Simulation summary

| Crystal | Symmetry | System | Method | Remark | Result | expt. |
|---|---|---|---|---|---|---|
| Hf₃Zr₂S₄Se₆ | - | 2D form | HISS | - | calculated maximum gap around the Fermi energy 1.817 eV; calculated energy gap between occupied and unoccupied states 1.817 eV | - |
| Cs₂K₂HgAs₂ | #166 | - | vdW-DF-cx | - | calculated maximum gap around the Fermi energy 0.678 eV; calculated energy gap between occupied and unoccupied states 0.678 eV | - |
| Cd₂Zn₄SeTe₅ | #1 | - | TPSSh | - | calculated maximum gap around the Fermi energy 1.292 eV; calculated energy gap between occupied and unoccupied states 1.292 eV | - |
| SnGe₅SeTe₅ | #6 | bismuth-on-tin substitution (Bi_{Sn}), 1-in-4 replacement | r2SCAN+rVV10 | - | calculated maximum gap around the Fermi energy 0.501 eV; calculated energy gap between occupied and unoccupied states 0.000 eV | - |
| TlCuSe | #129 | neutral vacant selenium site (Va_{Se}), supercell size: 24 atoms | r2SCAN+rVV10 | - | calculated maximum gap around the Fermi energy 0.355 eV; calculated energy gap between occupied and unoccupied states 0.355 eV | TlCuSe (P4/nmm): band gap = 0.56 eV (polycrystal, doped, Arrhenius fit of Hall carrier density) |
| Cu₂CdGeTe₄ | #121 | calcium-on-copper substitution (Ca_{Cu}), 1-in-8 replacement | HSE06 | doubtful | calculated maximum gap around the Fermi energy 0.537 eV | - |
| HgZnSSe | #6 | antimony-on-zinc substitution (Sb_{Zn}) (site 1 of 3), 1-in-6 replacement | HSE06 | - | calculated maximum gap around the Fermi energy 0.554 eV; calculated energy gap between occupied and unoccupied states 0.000 eV | - |
| W₆PCl₁₇ | #44 | neutral chlorine self-interstitial (Clᵢ), supercell size: 24 atoms | HISS | doubtful | calculated maximum gap around the Fermi energy 1.404 eV | - |
| high-pressure clinoenstatite (MgSiO₃) | #15 | iron-on-silicon substitution (Fe_{Si}), with 12.5% iron | HSE06 | - | calculated maximum gap around the Fermi energy 2.338 eV; calculated energy gap between occupied and unoccupied states 2.338 eV; total magnetization of the cell 4 Bohr magnetons; maximum spin magnetic moment on a single atom 3.207 Bohr magnetons | undoped MgSiO3 (enstatite, Pbca): band gap = 8.8 eV (300 K, normal-incidence specular reflectance) |
| ScSi2NbO8 | I-4 | Bi substituting for Si (site 2 of 2), 1 in 4 | rev-vdW-DF2 | doubtful: the moment doesn't fit the electron count, so bands are partly filled on this k-mesh | calculated maximum gap around the Fermi energy 2.199 eV; calculated energy gap between occupied and unoccupied states 0.000 eV | - |
| K2P3 | Fddd | - | WC | - | calculated maximum gap around the Fermi energy 0.957 eV; calculated energy gap between occupied and unoccupied states 0.957 eV | - |
| Li₂AcBS₄ | #121 | barium-on-actinium substitution (Ba_{Ac}), 1-in-4 replacement | HSE06 | - | calculated maximum gap around the Fermi energy 2.969 eV; calculated energy gap between occupied and unoccupied states 0.000 eV | - |
| Sr4BiTe2Br | I4/mmm | neutral Br-on-Te antisite, 32-atom cell | HSE06 | - | calculated maximum gap around the Fermi energy 1.594 eV; calculated energy gap between occupied and unoccupied states 0.000 eV | - |
| LaLuO₃ | #62 | titanium-on-lutetium substitution (Ti_{Lu}), 1-in-8 replacement | r2SCAN+rVV10 | - | calculated maximum gap around the Fermi energy 2.880 eV; calculated energy gap between occupied and unoccupied states 0.800 eV | undoped LaLuO3 (perovskite, Pnma): optical gap = 5.6 eV |
| Mg₂Cd₂SeTe₃ | #5 | iodine-on-tellurium substitution (I_{Te}) (site 2 of 3), 1-in-12 replacement | PBEsol | - | calculated maximum gap around the Fermi energy 1.201 eV; calculated energy gap between occupied and unoccupied states 0.000 eV | - |
| CrSbSe3 | Pnma | Ti substituting for Cr, 1 in 8 | HSE06 | doubtful | calculated maximum gap around the Fermi energy 1.120 eV | undoped CrSbSe3 (Pnma): band gap = 0.7 eV (polycrystal, resistivity against temperature) |
| delafossite AgInO₂ | - | antimony-on-indium substitution (Sb_{In}), with 25% antimony | HSE06 | - | calculated maximum gap around the Fermi energy 1.646 eV; calculated energy gap between occupied and unoccupied states 1.646 eV | undoped AgInO2 (3-layer polytype, R-3m): band gap = 2.05 eV (powder, diffuse reflectance) |
| Zn2SnSe4 | I-42m | neutral Se vacancy, 35-atom cell | r2SCAN+rVV10 | - | calculated maximum gap around the Fermi energy 1.495 eV; calculated energy gap between occupied and unoccupied states 1.495 eV | - |
| wurtzite-stannite Cu₂CdSiS₄ | - | cobalt-on-cadmium substitution (Co_{Cd}), 1-in-4 replacement | DD-r2SCANH | - | calculated maximum gap around the Fermi energy 2.365 eV; calculated energy gap between occupied and unoccupied states 2.365 eV; total magnetization of the cell 3 Bohr magnetons; maximum spin magnetic moment on a single atom 2.584 Bohr magnetons | undoped Cu2CdSiS4 (wurtz-stannite, Pmn21): band gap = 2.45 eV (300 K, indirect) |
| LuVO₄ | #15 | gold-on-lutetium substitution (Au_{Lu}), 1-in-4 replacement | HSE06 | - | calculated maximum gap around the Fermi energy 2.629 eV; calculated energy gap between occupied and unoccupied states 2.629 eV | undoped LuVO4 (I41/amd): band gap = 3.76 eV (optical absorption) |
| ordered Mg₀.₂₅Zn₀.₇₅O | #11 | neutral vacant zinc site (Va_{Zn}) (site 1 of 3), supercell size: 32 atoms | PBEsol+D3(BJ) | - | calculated maximum gap around the Fermi energy 1.730 eV; calculated energy gap between occupied and unoccupied states 0.000 eV | Mg0.25Zn0.75O (alloy, P63mc): band gap = 3.83 eV (film, optical absorption) |
| Ga₂Al₉InP₆Sb₆ | #1 | middle impurity pair | HISS | - | calculated maximum gap around the Fermi energy 1.329 eV; calculated energy gap between occupied and unoccupied states 1.329 eV | - |
| K2NaGaI4 | P2/m | neutral Ga-on-I antisite (next to 2 Ga, 3 K and 1 Na), 32-atom cell | PBEsol | - | calculated maximum gap around the Fermi energy 1.431 eV; calculated energy gap between occupied and unoccupied states 0.146 eV | - |
| W₈Sn₄TeS₁₅Se₈ | #1 | - | HSE06 | - | calculated maximum gap around the Fermi energy 0.780 eV; calculated energy gap between occupied and unoccupied states 0.780 eV | - |
| BiN₉ | #2 | neutral vacant bismuth site (Va_{Bi}), supercell size: 40 atoms | DD-PBE0 | - | calculated maximum gap around the Fermi energy 2.197 eV; calculated energy gap between occupied and unoccupied states 1.183 eV; total magnetization of the cell 3 Bohr magnetons; maximum spin magnetic moment on a single atom 0.241 Bohr magnetons | - |
| RbScSe₂O₆ | #186 | - | DD-r2SCANH | - | calculated maximum gap around the Fermi energy 7.786 eV; calculated energy gap between occupied and unoccupied states 7.786 eV | optical gap = 4.9 eV (298 K, UV-vis diffuse reflectance) |
| chalcopyrite ZnGeAs₂ | - | gallium-on-germanium substitution (Ga_{Ge}), 1-in-10 replacement | HSE06 | - | calculated maximum gap around the Fermi energy 1.044 eV; calculated energy gap between occupied and unoccupied states 0.000 eV | undoped ZnGeAs2 (chalcopyrite, I-42d): band gap = 1.15 eV (at Γ) |
| wurtzite-derived Mg₂PN₃ | - | cadmium-on-phosphorus substitution (Cd_{P}), with 12.5% cadmium | HSE06 | - | calculated maximum gap around the Fermi energy 3.007 eV; total magnetization of the cell 3 Bohr magnetons; maximum spin magnetic moment on a single atom 0.663 Bohr magnetons | undoped Mg2PN3 (Cmc21): optical gap = 5.0 eV (at an unstated temperature, by diffuse reflectance spectroscopy) |
| ordered K₂.₅Li₀.₅Sb | #166 | zinc-on-lithium substitution (Zn_{Li}), 1-in-4 replacement | r2SCAN+rVV10 | - | calculated maximum gap around the Fermi energy 1.049 eV; calculated energy gap between occupied and unoccupied states 0.000 eV | - |
| ordered ZnSe₀.₂₅Te₀.₇₅ | #215 | - | MS1 | - | calculated maximum gap around the Fermi energy 1.337 eV; calculated energy gap between occupied and unoccupied states 1.337 eV | - |
| Hg₂Zn₂STe₃ | #8 | - | HSE06 | - | calculated maximum gap around the Fermi energy 0.660 eV; calculated energy gap between occupied and unoccupied states 0.660 eV | - |
| Ga5As3Se3 | Pmm2 | S substituting for As (site 1 of 2), 1 in 12 | r²SCAN | - | calculated maximum gap around the Fermi energy 0.733 eV; calculated energy gap between occupied and unoccupied states 0.000 eV | undoped Ga2.5As1.5Se1.5 (alloy, sphalerite, F-43m): band gap = 1.6 eV (conductivity and Hall vs temperature) |